Calculated properties

In experiments on ReCl3 (R-3m), a = 10.33, c = 20.36 Å (diffraction). With vdW-DF2, we obtain for rhenium(III) chloride (R3̄m, no. 166) an a-axis length of 10.704 Å and a lattice constant c of 19.952 Å. Measurements on Ga2Se3 (Cc) find a volume of 24.56 Å³/atom (diffraction). With revPBE, we obtain for beta-digallium triselenide an atomic volume of 27.5 Å3/atom. In the lab, CdDyCsSe3 (Cmcm) shows a band gap of 2.51 eV (single crystal, (001) face). With DD-RSH-CAM, we obtain for CdDyCsSe₃ (Cmcm, no. 63) (r2SCAN+rVV10 optimized structure) (remark: 4f levels left out) a calculated minimum vertical gap between the valence and conduction bands of 3.79 eV. With PBE, we obtain for braunite (Mn₇SiO₁₂) a bulk modulus B0 of 165 GPa. Experimentally, Fe (Im-3m) has a volume of 11.77 Å³/atom (300 K, diffraction). With rVV10, we obtain for ferrite (iron) an atomic volume of 11.5 Å3/atom. Calculations on B1 lithium hydride with B3LYP yield a calculated minimum vertical gap between the valence and conduction bands of 4.75 eV. With HSE06, we obtain for dicalcium cuprate (Immm, no. 71) an isotropic shear modulus of 68.8 GPa, an isotropic modulus of elasticity E of 174 GPa, a polycrystalline Poisson's ratio ν of 0.263, an elastic constant C11 of 191 GPa, an elastic constant C12 of 34.3 GPa and an elastic constant C13 of 44.9 GPa. In experiments on MgS (Fm-3m), the highest zone-centre phonon is 240 cm⁻¹ (infrared spectroscopy). With BEEF-vdW, we obtain for rock-salt MgS (Fm-3m) (remark: without LO-TO splitting) a maximum zone-center phonon frequency (no LO-TO splitting) of 218 cm^-1. With r2SCAN0, we obtain for Sc3CrO6 (R-3) a spin moment per Cr atom of 2.48 Bohr magnetons. Calculations on CrB-type scandium monosilicide with BLYP yield an atomic volume of 18.8 Å3/atom. As measured, MnAs (Pnma) has a volume of 16.73 Å³/atom (diffraction). With vdW-DF2, we obtain for hexagonal manganese arsenide an atomic volume of 18.4 Å3/atom. With PBE0, we obtain for MnCoNiLi₃O₆ (C2, no. 5) (remark: in its own antiferromagnetic order) a magnetization M of 0.00 Bohr magnetons per atom. With MS2, we obtain for WCeO₄Cl (Pc, no. 7) a calculated band gap of 0.74 eV. Measurements on Zn2GeO4 (R-3) find a volume of 13.41 Å³/atom (diffraction). Calculations on zinc germanate (R3̄, no. 148) with BLYP yield an atomic volume of 14.2 Å3/atom. Experimentally, Bi2PbS4 (Pnma) has a volume of 25.03 Å³/atom (diffraction). Calculations on galenobismutite (Bi₂PbS₄) with PBE0 (remark: it relaxed far from the starting structure) yield an atomic volume of 26.2 Å3/atom. Measurements on Ba2In2Se5 (Pbca) find a volume of 30.57 Å³/atom (diffraction). With PBEsol, we obtain for Ba2In2Se5 (Pbca) an atomic volume of 30.1 Å3/atom. When MoO3 (Pnma) is measured, a = 3.962, b = 13.86, c = 3.697 Å (alpha, orthorhombic layered, powder, Pbnm setting, diffraction, on the paper's own axes). With PBEsol, we obtain for alpha-MoO3 (Pnma) an a-axis length of 15.549 Å, a cell length b of 3.676 Å and a lattice constant c of 3.868 Å. In experiments on Cs3Bi2Br9 (P-3m1), the band gap is 2.59 eV (undoped). With G₀W₀@r2SCAN, we obtain for Cs3Bi2Br9 (P-3m1) (on the r2SCAN+rVV10 structure) a calculated band gap of 4.13 eV. With rVV10, we obtain for lithium perchlorate (Pnma, no. 62) a calculated minimum vertical gap between the valence and conduction bands of 5.53 eV. Calculations on spinel manganese thiochromite (Fd3̄m, no. 227) with PBE yield an E_form of -0.72 eV atom⁻¹. As measured, FeOCl (Pmmn) has a volume of 16.47 Å³/atom (diffraction). Calculations on ferric oxychloride (Pmmn, no. 59) with HSE06+D3 yield an atomic volume of 16.3 Å3/atom. As measured, TiO2 (P42/mnm) has a bulk modulus of 209 GPa (rutile, ultrasonic). With r2SCAN, we obtain for rutile titania a bulk modulus B0 of 234 GPa. Calculations on bismuth thiophosphate (Ibca, no. 73) with rVV10 yield a calculated minimum vertical gap between the valence and conduction bands of 1.38 eV. Experiment gives MgO (Fm-3m) a volume of 9.34 Å³/atom (diffraction). With HSE06, we obtain for periclase (magnesia) an atomic volume of 9.3 Å3/atom.